Computed values

GGA-PBEsol run on MgZnSi2O6 (Cm), +2% uniaxial strain along [010] (remark: doubtful) finished: hole mass (harmonic mean over directions) = 2.323 m_e
GGA-PBEsol run on rutile-type TaO2 finished: volume = 11.7 Å³/atom; vs experiment: TaO2 (I41/a): volume = 11.31 Å³/atom (diffraction)
GFN1-xTB (tight binding) run on Ga4As3P (P-43m), cell parameters taken from In4As3P (remark: without LO-TO splitting) finished: highest zone-center phonon frequency = 221 cm-1
WC run on zincblende ZnSe (F-43m), +2% equibiaxial strain in (111) finished: energy relative to the unstrained cell = 5.841 meV/atom